Computed values

At the MACE-MPA-0 (machine-learned potential) level, W3Ni2Al4 [C222, no. 21] shows an atomic volume of 14.1 Å3/atom.
According to PET-OMat-S (machine-learned potential), Pb3Se2Te [C2/m] has an atomic volume of 31.8 Å3/atom.
According to GW (G0W0 from PBE), MoSSe [P63mc] (+1.6% uniaxial strain along [1-100], other dimensions held) (remark: doubtful) has a computed band gap of 1.00 eV. Measurements on MoSSe (P3m1) find an optical gap of 1.78 eV (film, 1 layer, 0 K, photoluminescence of the neutral exciton).
According to PBE+rVV10L, WAs2 [I4/mmm, no. 139] (keeping the WSi2 lattice) has a computed band gap of 0.00 eV.
At the PBE+D3(BJ) level, 1T'-TaTe2 (+1.6% biaxial strain parallel to (001)) shows a density of states N(E) averaged over approximately EF ± 0.2 eV of 0.393 states/eV per atom, a strain energy of 4.622 meV per atom and a ⟨σ∥⟩ (tension positive) of 1.756 GPa.
According to PET-MAD-S 1.6 (machine-learned potential), HfTi2NbN4 [P4mm, no. 99] (-1.5% biaxial strain parallel to (100)) has a strain energy of 5.754 meV per atom and a ⟨σ∥⟩ (tension positive) of -5.866 GPa.
At the DFT (PBEsol) level, LaBiFe2O6 [R32, no. 155] shows an atomic volume of 11.1 Å3/atom.
According to DFT (PBE), BC8 Si (remark: doubtful) has a Debye temperature ΘD from the average sound velocity of 633.0 K. As measured, Si (Ia-3) has a Debye temperature of 517 K (polycrystal, calorimetric, low-temperature heat capacity).
At the PBE+U level, MnFe3Sb8O16 [C222] shows a net magnetic moment μ of 0.04 μB/atom.
At the DFT (LDA) level, Ca2TiMnO6 [P4/mmm, no. 123] (remark: not the ground state) shows a highest spin moment of any atom of 2.468 μB.
At the DFT (PBEsol) level, Pt2InP [Pmn2_1, no. 31] (uniaxially strained by +2% along [001], zero transverse strain) shows a mean nearest-neighbour (NN) spacing of 2.477 Å, a d_min(P–first shell) of 2.382 Å and a maximum first-shell bond length around phosphorus of 2.692 Å.
At the RPBE level, FeReS4 [P2/m, no. 10] (remark: doubtful: it includes the strain energy of another functional's geometry) shows a ΔHf of -0.21 eV atom⁻¹.